Calculated properties

Task: estimate the r2SCAN meta-GGA result for YHf4N4 [I4/m].
Answer: formation energy -1.7 eV/atom

Task: estimate the r²SCAN+D4 result for the (0001) surface of ZrNCl [R-3m].
Answer: surface energy 0.1 J/m2

Task: estimate the r2SCAN meta-GGA result for ε-tungsten hemicarbide.
Answer: shear modulus 175 GPa and Young's modulus 451 GPa
In experiments on it, the Young's modulus is 444 GPa (polycrystal, extrapolated to zero porosity from the density dependence).

Q: What does PBE0 give for Zr8TaSi7O32 [I-4]?
A: The density is 5.61 g/cm³ and the energy above competing phases is 104 meV/atom.

Task: estimate the r²SCAN+U result for Pt2AlCrO8 [Immm] (remark: the magnetic order is undecided).
Answer: net magnetic moment 0.1 μB/atom

Q: What does r²SCAN+rVV10 give for Ca3In2Br8 [R-3m]?
A: The shear modulus is 5 GPa and the Young's modulus is 14 GPa.

Q: What does HSE06 hybrid DFT give for Ta4Nb7O24(PO4)F4 [Cmm2]?
A: The theoretical band gap with spin-orbit coupling is 3.36 eV, the density is 6.03 g/cm³ and the energy above competing phases is 130 meV/atom.

Q: What does r²SCAN+U give for an orthorhombic CaVO3(120) slab [Pnma]?
A: The adsorption energy of H on an anion is -0.76 eV.

Task: estimate the r²SCAN+rVV10 result for the (010) surface of Ti(NO3)4 [P21/c].
Answer: surface energy 0.1 J/m2

Q: What does r2SCAN meta-GGA give for Mn4SbAs3 [P-6m2]?
A: The shear modulus is 38 GPa and the Young's modulus is 95 GPa.

Q: What does HSE06 hybrid DFT give for Cs2TaNiTe4 [C2/c]?
A: The theoretical band gap is 2.0 eV.

Task: estimate the r²SCAN+U, without spin-orbit coupling, at 300 K result for NiO [Fm-3m].
Answer: density-of-states mass of the electrons 3.77 mₑ and density-of-states mass of the holes 4.05 mₑ

Task: estimate the RPBE result for a ZrBeB(10-11) slab [P-6m2].
Answer: adsorption energy of O by RPBE -2.709 eV

Task: estimate the r2SCAN meta-GGA result for a TbFeSi2(001) slab [P21/m].
Answer: surface energy 1.6 J/m2

Task: estimate the r²SCAN+rVV10 result for HfCu [P4/nmm] (spin polarisation off).
Answer: shear modulus 60.1 GPa and Young's modulus 158 GPa

Task: estimate the r2SCAN meta-GGA result for a neutral O vacancy in VSbO4 [Pnna].
Answer: change of the net moment by a vacancy 0.00 μB

Q: What does r²SCAN+rVV10 give for KAlSb4 [Pnma]?
A: The density is 4.65 g/cm³, the energy above competing phases is -21 meV/atom and the cohesive energy is 2.93 eV/atom.

Task: estimate the r²SCAN+rVV10 result for an ordered CuInTe0.5S1.5(20-1) slab [C2].
Answer: surface energy 0.6 J/m2

Q: What does r2SCAN meta-GGA give for BaBS3 [P1]?
A: The density is 3.15 g/cm³, the energy above competing phases is 43 meV/atom and the cohesive energy is 4.70 eV/atom.

Task: estimate the r²SCAN+rVV10 result for cubic stannous telluride.
Answer: elongation of the equilibrium shape 1, flatness of the equilibrium shape 1, mean surface energy of the equilibrium shape 0.378 J/m², formation energy of a 5 nm particle -0.191 eV per atom and sphericity of the equilibrium shape 0.97

Task: estimate the r2SCAN meta-GGA result for a Nb2Mo3Ga3(10-12) slab [P63/mcm].
Answer: work function 4.3 eV

Q: What does G0W0 from r²SCAN give for Mg3SeS2 [Cc] (start: r²SCAN)?
A: The least direct gap by G0W0 from r2SCAN is 5.11 eV and the excess of the least direct gap over the band gap by G0W0 from r2SCAN is 0.00 eV.

Q: What does r²SCAN+rVV10 give for YHf2N3 [P-3m1]?
A: The shear modulus is 173 GPa and the Young's modulus is 420 GPa.

Task: estimate the r²SCAN+rVV10 result for Ac2SnTe [R-3m] (spin polarisation off).
Answer: volume 39 Å³/atom

Q: What does HSE06 hybrid DFT give for Li3GdI3Br3 [Cm]?
A: The theoretical band gap is 3.9 eV.

Task: estimate the r2SCAN meta-GGA result for Y27AlB53 [P-6m2] (spin polarisation off).
Answer: density 5.00 g/cm³, cohesive energy 6.08 eV/atom and states at Fermi level 0.29 per eV per atom

Q: What does r2SCAN meta-GGA give for Dy6Mn23 [Fm-3m]?
A: The density is 7.23 g/cm³, the energy above competing phases is -36 meV/atom and the states at Fermi level is 0.43 per eV per atom.

Q: What does r2SCAN meta-GGA give for CaPd2Pt3 [P6/mmm]?
A: The net magnetic moment is 0.0 μB/atom.

Q: What does r2SCAN meta-GGA give for a W3Re(221) slab [Fm-3m]?
A: The surface energy is 3.6 J/m2.

Q: What does RPBE give for a Ni7InAs2(100) slab [I4/mmm]?
A: The adsorption energy of CO by RPBE is -1.60 eV.

Task: estimate the the study of adsorption in HSE06 (starting from r²SCAN's structures) result for the (100) surface of chalcopyrite ZnSnP2 [I-42d].
Answer: adsorption energy of CO by HSE06 -0.33 eV

Q: What does r2SCAN meta-GGA give for TiSn4O10 [P-1]?
A: The formation energy is -2.1 eV/atom.